ScPdSn (P-62c): theory against experiment

Lattice constant c. Calculations give 7.256 Å with r2SCAN. In the lab it is 7.108 Å (X-ray diffraction) and 7.102 Å (X-ray diffraction).

Lattice constant a. Calculations give 7.462 Å with r2SCAN. Measurements give 7.475 Å (X-ray diffraction).